Calculated properties

In4PSb3 in P3m1 by DFT-r2SCAN => calculated density 5.421 g/cm³, mean nearest-neighbour (NN) spacing 2.730 Å, cell length a 4.511 Å, c-axis lattice parameter 14.87 Å, average of the 4 shortest interatomic distances from the P site 2.668 Å
ordered CuGaTe₁.₅S₀.₅ in C2, no. 5 by DFT-PBEsol => electron effective mass 0.06 m_e
ScNbO₄ in C2/m, no. 12 by DFT-r2SCAN => formation energy from the elements -3.35 eV per atom
BaSrMg₃O₅ in Imm2, no. 44 by SevenNet-0 (machine-learned potential) => largest normal-mode wavenumber at the simulation cell's Brillouin-zone center 563.4 1/cm
BaCa₂MgO in P4/mmm, no. 123, using the BaSr₂MgO cell parameters by DFT (LDA) => lowest zone-center optical phonon frequency (negative if imaginary) -131.0 1/cm
ZrNbAlGa₃ in R3m, no. 160 by DFT-HSE06 => volume 16.2 Å3/atom
MgCuAl in I4mm, no. 107, using the MgZnAl cell parameters by HSE12s => calculated Eg 0.00 eV
BaCaCdAs2 in Cmc21 by GW (G0W0 from r²SCAN) => calculated lowest direct bandgap 1.335 eV
rhombohedral LaFeO₃, -3% uniaxial strain parallel to [0001] by DFT-r2SCAN => net magnetization 0.97 μB per atom [measured: unstrained LaFeO3 (orthorhombic perovskite, Pnma): saturation moment per atom 0.0088 μB (single crystal, in a saturating field, weak ferromagnetic moment of canted antiferromagnet)]
ZrIr₂Ga in P4/mmm, no. 123 by DFT-HSE06 => bulk modulus 231 GPa
Na₂LiRhH₆ in P-3m1, no. 164 by DFT-PBEsol => elastic tensor component C13 -2.47 GPa, elastic tensor component C33 66.92 GPa, elastic tensor component C44 5.83 GPa, isotropic Poisson ratio (VRH) 0.218, longitudinal wave velocity of the polycrystalline aggregate 4.063 km/s, speed of sound (shear waves, polycrystal) 2.440 km/s
MgLa₂Y in P4mm, no. 99, biaxial ε∥ = +0.8%, (001) plane by DFT-PBEsol (remark: without LO-TO splitting) => top zone-centre optical mode 203 1/cm
MoWIrCu in F222, no. 22 by MACE-MPA-0 (machine-learned potential) => largest normal-mode wavenumber at the simulation cell's Brillouin-zone center 225.9 1/cm, alloy formation enthalpy from the I4/mmm parent compounds W₂IrCu and Mo₂IrCu 2.449 meV per atom
Ga₂In₂BN₅ in Imm2, no. 44 by TASK => directionally averaged hole effective mass (harmonic mean) 0.377 m_e
Al₅NP₄ in I-4, no. 82 by PET-OMAD-S (machine-learned potential) => formation energy from the elements -0.67 eV per atom
B3 AlP, biaxial ε∥ = +0.5%, (110) plane by DFT-PBEsol => E(ε) − E(0) 0.547 meV per atom, average of the two in-plane principal stresses (tension taken as positive) 0.869 GPa
Ti2Nb2N3 in I4/mmm by vdW-DF-cx (remark: doubtful: it includes the strain energy of another functional's geometry) => formation energy from the elements -1.72 eV per atom
Mg4LaAg in P4/mmm by MACE-MPA-0 (machine-learned potential) => volume 24.2 Å3/atom
In2Al3Sb5 in Imm2 by DFT-PBEsol (remark: without LO-TO splitting) => top zone-centre optical mode 307 1/cm
InAu₂Bi in Pm, no. 6 by HSEsol (remark: doubtful: it relaxed to a cell whose proportions differ from the given one's by over 8%) => average DOS within approximately ±0.2 eV of the Fermi level 0.348 states/eV per atom, mean Fermi velocity ⟨vF⟩ 9.957 10⁵ m/s
YGaCO in R-3m by DFT-PBEsol (remark: without LO-TO splitting) => top zone-centre optical mode 649 1/cm
Mg2ZnCd3Se3Te3 in Cm by DFT-HSE06 => formation energy from the elements -0.84 eV per atom
anti-NiAs-type NbN by rVV10 => volume 11.2 Å3/atom [measured: volume 10.55 Å³/atom (diffraction)]
Zr₂TiAu in P4/mmm, no. 123, biaxial ε∥ = +1.6%, (100) plane by DFT-r2SCAN => average DOS within approximately ±0.2 eV of the Fermi level 0.850 states/eV per atom, E(ε) − E(0) 5.610 meV per atom, average of the two in-plane principal stresses (tension taken as positive) 2.919 GPa
ordered In₀.₄Al₀.₆P in R3m, no. 160 by GW (G0W0 from r²SCAN) => calculated lowest direct bandgap 2.693 eV
Nb3VAu2 in P1 by DFT-r2SCAN => volume 17.1 Å3/atom
Ta3Ru in P4/mmm by DFT-r2SCAN => electron-phonon resistivity at 300 K 8.1 μΩ cm
TeCl₃ in Cm, no. 8 by rVV10 => volume 29.4 Å3/atom
ordered Y₂NBr₀.₅Cl₂.₅ in Cm, no. 8 by DFT-PBEsol => formation energy from the elements -2.20 eV per atom
SnWS₂Se₂ in P-6m2, no. 187 by DFT-HSE06 => electron effective mass 0.53 m_e
TaTiFe₄ in F-43m, no. 216 by AM05 => average DOS within approximately ±0.2 eV of the Fermi level 1.472 states/eV per atom, degree of spin polarisation around EF -16.20 %, largest local spin magnetic moment μ_spin 1.374 μB
wurtzite BAs in P6₃mc, no. 186, under 12 GPa by DFT-PBEsol => isotropically averaged refractive index n(λ → ∞) 3.082, double refraction (ne − no) 0.093 [measured: BAs (zincblende, F-43m) at ambient pressure: refractive index 3.29 (298 K)]